Calculated properties

| formula | symmetry | system | functional | remark | result | experiment |
|---|---|---|---|---|---|---|
| strontium cadmium mercury arsenide (Sr4CdHgAs4) | Cm | (001) in-plane biaxial strain of -1% | PET-OMat-S (machine-learned potential) | - | cell volume per atom 29.3 A^3/atom | - |
| yttrium zirconium phosphide (YZrP2) | R-3m | - | PET-OMAD-S (machine-learned potential) | - | cell volume per atom 19.7 A^3/atom | - |
| Tl3In2I5 | C2/m | - | hybrid DFT (HSE06) | - | calculated bandgap energy 2.32 eV | - |
| As4 B2 In1 Sc1 | I-42m | - | rVV10 | doubtful: it includes the strain energy of another functional's geometry | ΔE_f 0.02 eV/atom | - |
| Ba-Ag compound BaAg2 | P6/mmm | - | r2SCAN+SOC | - | DOS near E_F (about ±0.2 eV) 0.374 states/eV per atom; Fermi-surface average of v_F 6.339 10⁵ m/s | - |
| niobium tungsten titanium carbide (NbWTiC3) | Cm | - | DFT (PBEsol) | - | DOS near E_F (about ±0.2 eV) 0.661 states/eV per atom; VRH shear modulus G 140.2 GPa; E_VRH 361.9 GPa; isotropically averaged Drude plasma energy 3.119 eV; ρ × λ (directional average) 12.85 10⁻¹⁶ Ω m²; Poisson's ratio from the Hill-averaged bulk and shear moduli 0.290 | - |
| Ga3 In1 P3 Sb1 | R3m | - | hybrid DFT (HSE06) | doubtful: it includes the strain energy of another functional's geometry | ΔE_f -0.29 eV/atom | - |
| cubic distrontium silicide | Fm-3m | - | PET-OMat-S (machine-learned potential) | - | directionally averaged lattice thermal conductivity κ_L at 300 K 6.531 W/(m·K); directionally averaged lattice thermal conductivity at 300 K without isotope scattering 6.588 W/(m·K) | - |
| Ga1 In1 P1 Sb1 | Pmm2 | in the unit cell of InGaAsSb | N12 | without LO-TO splitting | highest Γ-point phonon frequency 295 1/cm | - |
| indium gallium antimonide (InGa5Sb6) | P3m1 | (10-10) in-plane biaxial strain of -1% | DFT (PBEsol) | - | strain energy 1.964 meV per atom; ⟨σ_∥⟩ (tension positive) -1.076 GPa | - |
| BaPb2SnTe4 | P4/mmm | - | r2SCAN+rVV10 | - | average electron effective mass 0.15 m0 | - |
| silver perrhenate | I41/a | - | DFT (PBEsol) | doubtful: the pseudopotential, basis or grid may have caused an error | a 5.342 angstrom; mean nearest-neighbour distance 1.873 angstrom | a = 5.377, c = 11.801 Å (295 K, neutron powder diffraction) |
| Pb1 S1 Se1 Sn1 | R3m | -3% biaxial strain parallel to (0001), zero out-of-plane strain | DFT-LDA | - | calculated bandgap energy 0.00 eV | - |
| titanium niobium tungsten nitride (TiNbW2N4) | Amm2 | - | DFT (PBEsol) | without LO-TO splitting | highest Γ-point phonon frequency 629 1/cm | - |
| RbLi2H3 | Immm | - | hybrid DFT (HSE06) | - | calculated bandgap energy 3.75 eV | - |
| γ′-gallium selenide | - | - | rVV10 | without LO-TO splitting | highest Γ-point phonon frequency 288 1/cm | GaSe (R-3m): highest zone-centre phonon 308 cm⁻¹ (film, 75 nm, Raman) |
| Ag1 Cl6 K1 Sb1 | C2 | - | r2SCAN+SOC | - | ΔE_f -1.12 eV/atom | - |
| Mg-La-Ag compound Mg2LaAg | F-43m | - | HSEsol | - | DOS near E_F (about ±0.2 eV) 0.382 states/eV per atom; Fermi-surface average of v_F 4.186 10⁵ m/s | - |
| S3 Se3 Sn2 Ti1 | P3m1 | - | HLE16 | - | average electron effective mass 0.49 m0 | - |
| Ga3 Hf2 Ir3 Mg3 Ti1 | Imm2 | (001) in-plane biaxial strain of +2.4% | DFT (r2SCAN) | - | minimum optical phonon frequency ω_min at the Γ point (imaginary modes negative) 55.81 1/cm; average electronic part of the relative permittivity 18.51; mean long-wavelength refractive index 4.302 | - |
| Bi1 Br1 Ca4 Te2 | I4/mmm | at 1.5 GPa | hybrid DFT (HSE06) | - | cell volume per atom 31.1 A^3/atom | - |
| Ag-Pd-Al compound AgPdAl2 | Fm-3m | - | DFT-LDA | - | ΔE_f -0.52 eV/atom | - |
| Ta-Ir-Cu compound TaIr2Cu | P4/mmm | - | DFT (PBEsol) | - | ΔE_f -0.40 eV/atom | - |
| sodium lithium beryllium sulfide (Na3LiBe2S4) | Cm | - | HISS | doubtful: it includes the strain energy of another functional's geometry | mixing enthalpy with respect to Ibam Na2BeS2 and Ibam Li2BeS2 15.38 meV per atom | - |